crystal, symmetry, case, measured, method, volume [Å³ per atom]
Co3FeY2B4, C222, -, -, PET-OMAD-S (machine-learned potential), 11.5
V4FeS8, F-43m, -, -, PET-OMat-S (machine-learned potential), 17.5
Cd2STe, P3m1, "biaxial ε∥ = +1.5%, (0001) plane", -, SCAN, 30.4
ZrSiC2, P3m1, -, -, DFT (PBEsol), 13.2
MgHgSe2, R3m, -0.8% biaxial strain in the (0001) plane, -, DFT (PBE), 28.5
Bi2Se3O10, C2/c, -3.6% biaxial strain in the (001) plane, "unstrained Bi2Se3O10 (C2/c): volume = 14.59 Å³/atom (173 K, diffraction)", PET-MAD-S 1.6 (machine-learned potential), 14.1
Ge5Si, P3m1, +2% biaxial strain in the (0001) plane, -, Tersoff (force field), 22.9
FeGe2, Fmmm, -, -, MACE-MPA-0 (machine-learned potential), 14.6